Within r²SCAN, Li5Mg4Hg [C2/m, monoclinic] is found to have a volume of 19.7 Å³ per atom.
Within r²SCAN, Mn2Pt2SbTe [P-4m2, tetragonal] is found to have a volume of 20.5 Å³ per atom.
Within r²SCAN, Ti2B5 [R-3m, rhombohedral] is found to have a volume of 8.2 Å³ per atom.
TlCaBr3 [Pnma, orthorhombic] was studied in HSEsol, where its volume equals 32.6 Å³ per atom.
Within HSEsol, Rb2K2BeP2 [R-3m] is found to have a volume of 33.2 Å³ per atom.
Sr2Ag2NiO2Se2 [I4/mmm] was studied in r²SCAN, where its volume equals 18.1 Å³ per atom.
Within r2SCAN+rVV10, BaAg2SnS4 [I222, orthorhombic] is found to have a volume of 24.7 Å³ per atom. When it is measured, the volume is 24.78 Å³/atom (diffraction).
Within r2SCAN+U, RbMnF3 [P6_3/mmc, hexagonal] is found to have a volume of 17.3 Å³ per atom.
NaNiMnO4 [P2_1/m, monoclinic] was studied in r2SCAN+rVV10, where its volume equals 11.0 Å³ per atom.
RhVO4 [P21212] was studied in r²SCAN, where its volume equals 9.9 Å³ per atom.
Within r2SCAN+rVV10, Cs4Sn3I2Br10 [Cm] is found to have a volume of 38.2 Å³ per atom.
KCuO2 [Cmcm] was studied in r2SCAN+U, where its volume equals 17.3 Å³ per atom. Measurements on it find a volume of 17.39 Å³/atom (diffraction).
Within r²SCAN, RbNa2ScF6 [R3c, rhombohedral] is found to have a volume of 15.0 Å³ per atom.
Within PBE, LiLaSb2 [P4/nmm] is found to have a volume of 26.8 Å³ per atom.
ZnBe2N2 [R3m, rhombohedral] was studied in HSE06, where its volume equals 8.2 Å³ per atom.
Ti6ZnSn [P-6m2, hexagonal] was studied in r²SCAN, where its volume equals 17.1 Å³ per atom.
PbBiO2I [P4/mmm, tetragonal] was studied in HSE06, where its volume equals 22.6 Å³ per atom.
RbLuHf2O6 [Ima2, orthorhombic] was studied in r2SCAN+rVV10, where its volume equals 13.1 Å³ per atom.
UIrGe3 [I4mm] was studied in PBE, where its volume equals 19.3 Å³ per atom.
Cs4Pb3P4S15 [P1, triclinic] was studied in r²SCAN, where its volume equals 30.5 Å³ per atom.
BiBO3 [R-3c, rhombohedral] was studied in r²SCAN, where its volume equals 13.0 Å³ per atom. When BiBO3 (P21/c) is measured, the volume is 13.07 Å³/atom (diffraction).
AcCdTl [P6_3mc, hexagonal] was studied in PBE, where its volume equals 31.4 Å³ per atom.
Within r²SCAN, CoCl2 [P42/nmc] is found to have a volume of 24.5 Å³ per atom. When CoCl2 (R-3m) is measured, the volume is 21.09 Å³/atom (diffraction).
Within r²SCAN, Zr2FeCoSb2 [P-4m2, tetragonal] is found to have a volume of 19.1 Å³ per atom.